According to SCAN, MnCuO2 (space group P-1) has a largest spin moment on one atom of 3.663 μB. In the lab, MnCuO2 (P-1) shows an ordered moment of 3.03 μB (triclinic low-temperature crednerite (C-1 setting), for Mn, 4 K, neutron powder diffraction).
According to hybrid DFT (HSE06), MnB4 (space group Immm) has a density of states within about 0.2 eV of the Fermi level of 0.056 states/eV per atom, a spin polarisation near the Fermi level of -16.92 % and a largest spin moment on one atom of 0.816 μB.
According to DFT (r2SCAN), InHgBa (space group P6_3/mmc) has a density of 7.603 g/cm³, a mean distance to the nearest neighbour of 3.209 Å, a lattice constant a of 5.158 Å, a lattice constant c of 8.583 Å and a mean distance from the In site to its 3 nearest neighbours of 2.978 Å.
At the hybrid DFT (HSE06) level, VTi2Si2C5 (space group P3m1) (-1.5% biaxial strain in the (11-20) plane) shows a density of states within about 0.2 eV of the Fermi level of 0.181 states/eV per atom, a spin polarisation near the Fermi level of 72.87 % and a largest spin moment on one atom of 0.351 μB.
At the DFT (PBEsol) level, Na2Cd2GeSn (space group P-6m2) shows a formation energy of -0.08 eV/atom.
According to PBEsol+DMFT, CuAuCo2N (space group P4/mmm) (remark: not the ground state) has a largest lasting moment of a d shell in the paramagnet of 0.898 μB, a largest instantaneous moment of a d shell of 1.586 μB and a mass enhancement of the quasiparticles of 3.256.
According to hybrid DFT (HSE06), LuFeNO (space group P4/mmm) (spins up-down-up-down) has a largest spin moment on one atom of 3.426 μB and an energy relative to the parallel start of -1.525 meV per Fe atom.
According to DFT (PBEsol), In3GaAs2Sb2 (space group Fmm2) (+1.5% biaxial strain in the (001) plane) (remark: doubtful: the gap is so narrow that the bands may be crossed or inverted) has a computed smallest direct gap of 0.018 eV.